DFT results

compound; symmetry; system; functional; remark; result; experimental value
PbHgSe2 (lead mercury selenide); -; ultrathin sheet; r2SCAN meta-GGA; -; hole mass (harmonic mean over directions) 0.114 m_e; -
ordered In0.25Ga0.375Al0.375N; No. 6; -2% isotropic strain within the (001) plane; r2SCAN meta-GGA; -; "lattice constant a 5.493 Å; lattice constant b 3.173 Å; lattice constant c 10.72 Å; density 5.617 g/cm³; mean distance to the nearest neighbour 1.919 Å; shortest distance from Al to its first shell of neighbours 1.862 Å"; -
TiIrNi2Si4 (titanium iridium nickel silicide); No. 6; -; DFT-LDA; -; density of states within about 0.2 eV of the Fermi level 0.305 states/eV per atom; -
Al2NP; No. 115; ordering with Pm symmetry, 67% of pairs unlike; AM05; -; calculated band gap 0.0 eV; -
diamond-cubic Ge; Fd-3m; -; MACE-MPA-0 (machine-learned potential); -; volume 23 Å³ per atom; volume 22.63 Å³/atom (298 K, diffraction)
sodium metagermanate (Na2GeO3); No. 36; -; GGA-PBEsol; -; volume 14 Å³ per atom; volume 13.83 Å³/atom (diffraction)
NbPF; No. 65; uniaxial strain ∥ [010]: -1.2%; GGA-PBEsol; -; "lattice constant a 7.684 Å; lattice constant b 9.102 Å; lattice constant c 2.716 Å; density 4.997 g/cm³; mean distance to the nearest neighbour 2.263 Å; shortest distance from Nb to its first shell of neighbours 2.159 Å"; -
L12 TiPd3; No. 221; -; MACE-MPA-0 (machine-learned potential); -; lowest optical phonon at the zone centre (negative if imaginary) 146.2 cm⁻¹; -
GST-124 (GeSb2Te4); No. 119; -; MACE-MPA-0 (machine-learned potential); -; energy of formation 0.0 eV per atom; GeSb2Te4 (phase not stated): formation enthalpy -92 kJ/mol, or -0.136 eV/atom
GaScAl2O6 (gallium scandium aluminum oxide); No. 146; -1.6% isotropic strain within the (11-20) plane; GGA-PBE; -; volume 10 Å³ per atom; -
beta-indium(II) selenide; -; -; PBE+D3(BJ); -; mean electron mass 0.07 electron masses; InSe (phase not stated): electron mass 0.143 m_e
AlB2-type magnesium diboride; No. 191; -; GGA-PBE; -; "density of states within about 0.2 eV of the Fermi level 0.235 states/eV per atom; mean Fermi velocity 8.337 10⁵ m/s"; -
Li2O; Fm-3m; +3.6% biaxial strain in the (110) plane; HSE06+D3(BJ); doubtful: it includes the strain energy of another functional's geometry; energy relative to the unstrained cell 30.42 meV/atom; -
CsAgCl2 (cesium silver chloride); No. 164; -; PW91; doubtful; hole mass (harmonic mean over directions) 1.683 m_e; -
InGaTe2; I4/mcm; -; GGA-PBE; -; volume 31 Å³ per atom; -
Sn2SSe3; P3m1; -; GW (G0W0@PBE); -; calculated band gap 1.0 eV; -
CeAg2P2 (cerium silver phosphide); No. 129; -; SCAN; -; largest spin moment on one atom 0.853 μB; -
layered hexagonal aluminium nitride; -; -; GGA-PBEsol; -; mean electronic relative permittivity 4.695; AlN (P63mc): electronic permittivity 4.6
SiPBr; No. 46; uniaxial strain ∥ [001]: +2%; HSE06@PBE; -; calculated band gap 1.6 eV; -
strontium titanium trioxide (SrTiO3); No. 99; -; HSE06 hybrid DFT; doubtful: it includes the strain energy of another functional's geometry; energy relative to the Pm-3m structure -1.89 meV/atom; -
ordered AlP0.5As0.5; No. 160; -2.4% isotropic strain within the (0001) plane; GGA-PBEsol; -; static permittivity 11; -
La3Sc3Tl2C2; P-4m2; +3% biaxial strain in the (001) plane; GGA-PBEsol; -; volume 24 Å³ per atom; -
GaInAsBi; No. 160; -; DFT-LDA; doubtful; "elastic constant C44 21.65 GPa; Poisson's ratio (Hill average) 0.298; longitudinal speed of sound in a polycrystal 3.556 km/s; transverse speed of sound in a polycrystal 1.907 km/s; elastic Debye temperature 205.3 K"; -
stannous sulfide (SnS); -; ultrathin sheet, uniaxially strained by +1.6% along a shortest lattice vector; PET-OMat-S (machine-learned potential); without LO-TO splitting; top optical phonon 296 cm⁻¹; -